{"compound": "BiSbTe3", "system": "two-dimensional structure", "method": "PET-OMAD-S (machine-learned potential)", "E_f [eV/atom]": -0.2}
{"compound": "LaAl2Ge2", "space_group": "P-3m1", "method": "LDA", "remark": "doubtful: it includes the strain energy of another functional's geometry", "E_f [eV/atom]": -0.5}
{"compound": "platinum diarsenide", "space_group": "#205", "method": "PET-OMAD-S (machine-learned potential)", "E_f [eV/atom]": -0.5, "measured": "formation enthalpy = -176 kJ/mol (give or take 0.051, at 298 K, from decomposition pressures by torsion effusion)"}
{"compound": "ditantalum silicide", "space_group": "#140", "method": "revPBE", "remark": "doubtful: it includes the strain energy of another functional's geometry", "E_f [eV/atom]": -0.5, "measured": "formation enthalpy = -30.7 kcal/mol (298 K)"}
{"compound": "In2Sc3N5", "space_group": "#139", "method": "PBEsol", "remark": "doubtful: it includes the strain energy of another functional's geometry", "E_f [eV/atom]": -1.3}
{"compound": "Zn8S5Se3", "space_group": "#156", "method": "PBEsol", "E_f [eV/atom]": -0.8}
{"compound": "alpha-quartz GeO2", "space_group": "P3221", "method": "LDA", "remark": "doubtful: it includes the strain energy of another functional's geometry", "E_f [eV/atom]": -1.8, "measured": "formation enthalpy = -1.929 eV/atom (hexagonal, 298 K)"}
{"compound": "Ga3InTe2SeS", "space_group": "#8", "method": "MACE-MPA-0+D3(BJ) (machine-learned potential)", "E_f [eV/atom]": -0.4}
{"compound": "TaFeSe4", "space_group": "#8", "method": "optB88-vdW", "remark": "doubtful: it includes the strain energy of another functional's geometry", "E_f [eV/atom]": -0.5}
{"compound": "Ti2N2S", "space_group": "Cmc21", "method": "PBEsol", "E_f [eV/atom]": -1.3}
{"compound": "ReMoS4", "space_group": "#9", "system": "two-dimensional structure, 1L", "method": "r²SCAN+D3(BJ)", "E_f [eV/atom]": -0.6}
{"compound": "Zn3Hg2CdSe3Te3", "space_group": "#157", "method": "PBEsol", "E_f [eV/atom]": -0.3}
{"compound": "Al6WTi", "space_group": "#12", "method": "PBE", "E_f [eV/atom]": -0.3}
{"compound": "Pt6SeS5Te6", "space_group": "P31m", "method": "PBE+D3(BJ)", "E_f [eV/atom]": -0.4}
{"compound": "cubic strontium disilicide", "method": "WC", "remark": "doubtful: it includes the strain energy of another functional's geometry", "E_f [eV/atom]": -0.4, "measured": "SrSi2 (I41/amd): formation enthalpy = -120.9 kJ/mol (298 K, Knudsen effusion mass spectrometry and weight loss)"}
{"compound": "Rh4MgCaO8", "space_group": "#216", "method": "r2SCAN", "remark": "doubtful: it includes the strain energy of another functional's geometry", "E_f [eV/atom]": -1.5}
{"compound": "TiCa2GeN4", "space_group": "#82", "method": "SevenNet-l3i5 (machine-learned potential)", "E_f [eV/atom]": -1.0}
{"compound": "Zr2HfSe5Te", "space_group": "#8", "system": "two-dimensional structure, 1L", "method": "PBE+D3(BJ)", "E_f [eV/atom]": -1.1}
{"compound": "SnGeSi2O8", "space_group": "#2", "method": "LDA", "remark": "doubtful: it includes the strain energy of another functional's geometry", "E_f [eV/atom]": -2.5}
{"compound": "KCs3Cl4", "space_group": "#229", "method": "LDA", "E_f [eV/atom]": -2.1}
{"compound": "Cu3Au-type Cu3Pt", "method": "PET-OMAD-S (machine-learned potential)", "E_f [eV/atom]": -0.1, "measured": "formation enthalpy = -43.19 kJ/mol (powder, direct synthesis calorimetry)"}
{"compound": "GeBiSbTe4", "space_group": "#160", "method": "r²SCAN+rVV10", "E_f [eV/atom]": -0.1}
{"compound": "NbAlN2Br2", "space_group": "#6", "method": "PET-OMAD-S+D3(BJ) (machine-learned potential)", "E_f [eV/atom]": -1.0}
{"compound": "SnSi2Ge3", "space_group": "P3m1", "method": "LDA", "remark": "doubtful: it includes the strain energy of another functional's geometry", "E_f [eV/atom]": 0.1}
{"compound": "GaAlO3", "space_group": "#8", "method": "LDA", "remark": "doubtful: it includes the strain energy of another functional's geometry", "E_f [eV/atom]": -2.7}
{"compound": "LaScBiAlO6", "space_group": "R3", "method": "PBE", "E_f [eV/atom]": -2.7}
{"compound": "HgZn2Cd9S12", "space_group": "#8", "method": "PBE", "remark": "doubtful: it includes the strain energy of another functional's geometry", "E_f [eV/atom]": -0.6}
{"compound": "OsCo5", "space_group": "#155", "method": "PET-OMat-S (machine-learned potential)", "E_f [eV/atom]": 0.1}
{"compound": "Ga3CaSi", "space_group": "#107", "method": "PBE", "E_f [eV/atom]": -0.3}
{"compound": "SnTaSe4", "space_group": "#10", "system": "two-dimensional structure, 1L", "method": "LDA", "remark": "doubtful: it includes the strain energy of another functional's geometry", "E_f [eV/atom]": -0.5}
{"compound": "Fe3CoPt5Ni3", "space_group": "P2/m", "method": "PBE", "E_f [eV/atom]": -0.2}
{"compound": "ScHfB4", "space_group": "#71", "method": "r2SCAN", "remark": "doubtful: it includes the strain energy of another functional's geometry", "E_f [eV/atom]": -1.0}